Computed values

Formula; Symmetry; System; Method; Remark; Result; lab value
Mg2Co3Ga; R-3m; biaxial ε_∥ = +1%, (0001) plane; HSE06 hybrid DFT; -; "electronic density of states near the Fermi level (within about 0.2 eV) 0.192 states/eV per atom; spin polarization near the Fermi level 31.32 %; highest spin moment of any atom 2.027 Bohr magnetons"; -
PdCu2Ag; P4/mmm; -; r2SCAN meta-GGA; -; "electronic density of states near the Fermi level (within about 0.2 eV) 0.232 states/eV per atom; Voigt–Reuss–Hill shear modulus 41.56 GPa; modulus of elasticity (Hill average) 114.1 GPa; elastic constant C11 210.8 GPa; elastic constant C12 97.72 GPa; elastic constant C13 142.1 GPa"; -
Sc6Sn2O; P-3m1; -; BLYP; -; electronic density of states near the Fermi level (within about 0.2 eV) 1.353 states/eV per atom; -
Cu2In2Sn; P-3m1; -; LDA (VWN); -; electronic density of states near the Fermi level (within about 0.2 eV) 0.327 states/eV per atom; -
TaFeIr2; I-4m2; -; HSE06 hybrid DFT; not the ground state; "electronic density of states near the Fermi level (within about 0.2 eV) 0.265 states/eV per atom; spin polarization near the Fermi level -12.87 %; highest spin moment of any atom 3.424 Bohr magnetons"; -
TiZn5Sb; P4/mmm; -; SG4; -; electronic density of states near the Fermi level (within about 0.2 eV) 0.545 states/eV per atom; -
B3N2As; P3m1; -; HSE06 hybrid DFT; -; electronic density of states near the Fermi level (within about 0.2 eV) 0.055 states/eV per atom; -
Hf4O2AsTe; P-6m2; -; WC; -; electronic density of states near the Fermi level (within about 0.2 eV) 0.571 states/eV per atom; -
Hf4Nb4InSn; Cmmm; -; DFT-LDA; -; electronic density of states near the Fermi level (within about 0.2 eV) 0.821 states/eV per atom; -
Rh2NiIn4; I4/mmm; -; HISS; -; electronic density of states near the Fermi level (within about 0.2 eV) 0.317 states/eV per atom; -
Au2Cu2SnSb; I4mm; +2% biaxial strain in the (001) plane, other dimensions held; HSE06 hybrid DFT; -; "electronic density of states near the Fermi level (within about 0.2 eV) 0.248 states/eV per atom; average in-plane normal stress (+ tensile, − compressive) 3.458 GPa"; -
A15 Zr3Au; Pm-3n; -; rSCAN; -; electronic density of states near the Fermi level (within about 0.2 eV) 0.939 states/eV per atom; -
Sc3C2; P-3m1; -; DFT-LDA; -; electronic density of states near the Fermi level (within about 0.2 eV) 0.514 states/eV per atom; -
ordered Zr0.5Hf0.5Ru; Fm-3m; with the lattice vectors of ZrNbRu2; GGA-PBEsol; -; "electronic density of states near the Fermi level (within about 0.2 eV) 0.227 states/eV per atom; average band velocity magnitude at E_F 5.050 10⁵ m/s; Drude ħω_p (rms average over x, y and z) 4.689 eV; ⟨ρλ⟩ (orientational average) 17.78 10⁻¹⁶ Ω m²"; -
BaFe2PAs; I4mm; uniaxial strain ∥ [100]: -0.75%; MS-PBEl; -; "electronic density of states near the Fermi level (within about 0.2 eV) 0.581 states/eV per atom; strain energy per atom 0.449 meV per atom; uniaxial normal stress (compression negative) -1.003 GPa"; -
Fe2MnPd; Cmmm; -; r2SCAN meta-GGA; not the ground state; "electronic density of states near the Fermi level (within about 0.2 eV) 0.776 states/eV per atom; average band velocity magnitude at E_F 3.375 10⁵ m/s; spin polarization near the Fermi level -65.13 %; highest spin moment of any atom 3.794 Bohr magnetons"; -
V3Pb; Pm-3n; on the lattice of V3Pt; rVV10; -; electronic density of states near the Fermi level (within about 0.2 eV) 1.362 states/eV per atom; -
bcc W; -; uniaxial strain ∥ [111]: +1%; r2SCAN+rVV10; -; "electronic density of states near the Fermi level (within about 0.2 eV) 0.399 states/eV per atom; average band velocity magnitude at E_F 8.730 10⁵ m/s; Drude ħω_p (rms average over x, y and z) 7.672 eV; free-carrier plasma energy in the ab plane 7.689 eV; ħω_p,c 7.640 eV; ⟨ρλ⟩ (orientational average) 8.662 10⁻¹⁶ Ω m²"; "W (Im-3m): product of resistivity and mean free path 10.1 10⁻¹⁶ Ω m² (film, by Fuchs' model, Fuchs-Sondheimer fit of resistivity against thickness); unstrained W (Im-3m): plasma energy 6.2 eV (295 K, Drude fit), plasma energy 6.41 eV (Drude fit by eye to infrared optical constants)"
Rh3Zn2Sb; P-3m1; uniaxial strain ∥ [11-20]: +2%; r2SCAN meta-GGA; -; "electronic density of states near the Fermi level (within about 0.2 eV) 0.515 states/eV per atom; strain energy per atom 2.997 meV per atom; uniaxial normal stress (compression negative) 3.383 GPa"; -
L21 TiCu2Al; -; biaxial ε_∥ = +1.6%, (001) plane; MS0; -; "electronic density of states near the Fermi level (within about 0.2 eV) 0.399 states/eV per atom; average band velocity magnitude at E_F 5.267 10⁵ m/s; strain energy per atom 1.947 meV per atom; average in-plane normal stress (+ tensile, − compressive) 2.327 GPa"; -
AlZrZn2; Amm2; -; DFT-LDA; -; "electronic density of states near the Fermi level (within about 0.2 eV) 0.517 states/eV per atom; average band velocity magnitude at E_F 4.642 10⁵ m/s"; -
Ca2ZnNi2; Immm; -0.8% biaxial strain in the (100) plane; DFT-LDA; -; electronic density of states near the Fermi level (within about 0.2 eV) 0.512 states/eV per atom; -
Mo5RhAl2; P-4m2; -; r2SCAN-L; -; electronic density of states near the Fermi level (within about 0.2 eV) 0.751 states/eV per atom; -
Pt3Pd; I4/mmm; -; rMS-RPBEl; -; "electronic density of states near the Fermi level (within about 0.2 eV) 1.730 states/eV per atom; average band velocity magnitude at E_F 3.278 10⁵ m/s"; -